DFT results

monoclinic HgIr2O6 (C2/m) by DFT (r2SCAN) -> ρ 9.88 g cm⁻³, energy above the convex hull of competing phases 92 meV per atom, crystal binding energy relative to isolated atoms 4.19 eV per atom
trigonal NaMg2PS (P3m1) by G0W0@r²SCAN -> offset of the lowest direct bandgap above the fundamental bandgap in one-shot GW before excitonic corrections 0.00 eV
hexagonal Lu2Mn3Ru (P6_3/mmc) by DFT (r2SCAN) -> ρ 9.66 g cm⁻³, crystal binding energy relative to isolated atoms 4.37 eV per atom, density of states at the Fermi level 0.945 per eV per atom
Na3Nb4O8 (P-6m2) by DFT (r2SCAN) -> magnetic moment per atom 0.00 μB/atom
A-site-ordered perovskite CaCu3Fe4O12 (Im-3) by r²SCAN+U -> G-modulus 95.7 GPa, elastic modulus (E) 248 GPa
cubic HfZr3Ir4Sb4 (P-43m) by DFT (r2SCAN) -> ΔE_f -1.09 eV per atom
Mg3WN4 (Pmn21) by hybrid DFT (HSE06) -> calculated E_g (direct) 4.98 eV
rhombohedral Ni2ScRuO6 (R3) by r²SCAN+U (remark: the magnetic order is undecided) -> magnetic moment per atom 0.10 μB/atom
trigonal Na2SrSe2 (P-3m1), gap: G0W0, wavelength: 589, thickness: 500 by r²SCAN+rVV10 with independent particles and G0W0's gap, at 589 nm -> n at 589 nm (for ħω < direct E_g) 2.01, refractive-index anisotropy Δn at 589 nm (when below the direct energy gap) 0.005
triclinic NaMn2O3(OH) (P-1) by r²SCAN+U+rVV10 -> mean atomic volume 9.9 Å³ per atom
antifluorite Rb2O (Fm-3m) by DFT (r2SCAN) -> ΔE_f -1.06 eV per atom; vs measured: formation enthalpy -339 kJ/mol (298 K)
chalcopyrite BeSiN2 (I-42d) by DFT-PBE -> mean atomic volume 8.5 Å³ per atom; vs measured: BeSiN2 (Pna21): volume 8.36 Å³/atom (diffraction)
matlockite-type PbBrF by DFT (r2SCAN) -> ρ 7.52 g cm⁻³, energy above the convex hull of competing phases -37 meV per atom, crystal binding energy relative to isolated atoms 3.54 eV per atom
Mn4B3C (Pm) by DFT (r2SCAN) -> ρ 6.65 g cm⁻³, energy above the convex hull of competing phases 121 meV per atom, crystal binding energy relative to isolated atoms 5.13 eV per atom, density of states at the Fermi level 0.42 per eV per atom
monoclinic Bi2Ni5O12 (C2/m) by r²SCAN+rVV10 -> largest atom-resolved magnetic moment 1.55 μB, E(lowest non-FM order) − E(FM) -3 meV per magnetic atom
tetragonal Cs2CdO2 (I4/mmm) by DFT (r2SCAN) -> mean atomic volume 28.3 Å³ per atom
tetragonal SrCuAl2Si (I4mm) by DFT-PBE -> magnetic moment per atom 0.00 μB/atom
tetragonal Ca2Mn2NiSb4 (P4mm) by DFT-PBE -> largest atom-resolved magnetic moment 3.57 μB, saturation magnetisation μ_0M_s 0.00 T, abs(P(E_F)) 0.0 %, E(lowest non-FM order) − E(FM) -218 meV per magnetic atom
orthorhombic MgSiN2 (Pna21) by hybrid DFT (HSE06) -> calculated energy gap 5.53 eV; vs measured: band gap 5.6 eV (wurtzite-type superstructure, orthorhombic, powder, X-ray absorption and emission spectroscopy)
orthorhombic NiPdS2 (Pmmm) by DFT-PBE -> magnetic moment per atom 0.00 μB/atom
CuPtO2 (Pmna) by DFT-PBE -> largest atom-resolved magnetic moment 0.43 μB, saturation magnetisation μ_0M_s 0.00 T, E(lowest non-FM order) − E(FM) -38 meV per magnetic atom
orthorhombic MnCrI4 (P2_12_12) by r²SCAN+U+rVV10 -> ρ 5.05 g cm⁻³
Rb2Te (P-1) by r²SCAN+rVV10 -> ρ 2.69 g cm⁻³, energy above the convex hull of competing phases 136 meV per atom, crystal binding energy relative to isolated atoms 2.45 eV per atom; vs measured: Rb2Te (phase not stated): density 3.62 g/cm³ (pycnometric)
cubic Cs2CrCl6 (Fm-3m) by r²SCAN+U -> mean atomic volume 30.1 Å³ per atom